Calculated properties

We ran GGA-PBEsol on ZrTa2C3 (P-3m1) (+2.4% biaxial strain in the (0001) plane) and found that its volume is 12 A^3/atom. We ran LAK on monoclinic HfRu₂TiO₈ (Pm) (under 8 GPa pressure) (remark: doubtful: the average over energy may be far from the value at the Fermi level itself, and can even change the other way) and found that its electronic density of states near the Fermi level (within about 0.4 eV) is 0.459 states/eV per atom. We ran DFT-LDA on orthorhombic Ga₅P₂Bi₃ (Imm2) (ε_biax = -1.5% in the (100) plane) (remark: doubtful: the k-mesh, or the interpolation on it, may be too coarse) and found that its electronic density of states near the Fermi level (within about 0.2 eV) is 0.074 states/eV per atom. We ran GGA-PBEsol on tetragonal CrTiCN (P4/mmm) (-3% axial strain in the [100] direction) (remark: not the ground state) and found that its electronic density of states near the Fermi level (within about 0.2 eV) is 0.689 states/eV per atom, its mean Fermi speed is 3.166 10⁵ m/s, its spin polarization ratio near the Fermi energy is 48.72 % and its largest local magnetic moment (spin contribution) is 1.542 μ_B. We ran rVV10 on orthorhombic InB₃N₂As₂ (Pmm2) and found that its D_calc is 4.409 g cm⁻³, its mean nearest-neighbour distance is 1.677 Å, its unit-cell edge length a is 3.298 Å, its b-axis length is 6.368 Å, its lattice constant c is 5.830 Å and its mean bond length between the In site and its 2 nearest neighbours is 1.993 Å. When tetragonal MgSn₃O₄ (P4mm) is calculated with MACE-MPA-0+D3(BJ) (machine-learned potential), the volume is 18 A^3/atom. We ran PBE+U on orthorhombic DyYFe₂O₆ (Pmc2₁) and found that its E_form is -2.9 eV/atom. We ran GGA-PBE on NaAgSe (P4/nmm) (-0.75% biaxial strain in the (001) plane) and found that its strain energy per atom is 0.443 meV per atom and its ⟨σ∥⟩ (tension positive) is -0.454 GPa. When an isolated sheet of In₅GaS₆ (using the In₅GaSe₆ cell parameters) is calculated with HSE06@PBE, the calculated energy gap is 1.8 eV. When rhombohedral CdZnS₂ (R3m) (ε_biax = -1.5% in the (101̄0) plane) is calculated with PET-OMat-S (machine-learned potential), the lowest optical phonon frequency at Γ (imaginary shown as negative) is 51.82 cm^-1. When orthorhombic Nb₃CB₂ (Amm2) is calculated with optB88-vdW, the electronic density of states near the Fermi level (within about 0.4 eV) is 0.431 states/eV per atom. We ran DFT-LDA on orthorhombic ScB₃N₄ (Pmm2) (remark: doubtful: it includes the strain energy of another functional's geometry) and found that its E_form is -0.9 eV/atom. We ran HSE on Si3GeC2 (Cc) (+2.4% biaxial strain in the (001) plane) and found that its calculated direct band gap is 0.916 eV. We ran PET-OMAD-S (machine-learned potential) on famatinite Cu₃SbS₄ (I4̄2m) (ε_biax = +1% in the (001) plane) and found that its volume is 19 A^3/atom. In the lab, unstrained Cu3SbS4 (I-42m) shows a volume of 19.49 Å³/atom (diffraction). We ran GGA-PBEsol on orthorhombic AgInS₂ (Aem2) and found that its D_calc is 4.965 g cm⁻³, its mean nearest-neighbour distance is 2.452 Å, its unit-cell edge length a is 8.181 Å, its b-axis length is 8.189 Å and its lattice constant c is 11.45 Å. Measurements on AgInS2 (chalcopyrite, I-42d) find a density of 5 g/cm³ (X-ray). When hexagonal TiF (P6₃mc) (under 10 GPa pressure) is calculated with r²SCAN, the net spin moment is 0.5 μB/atom.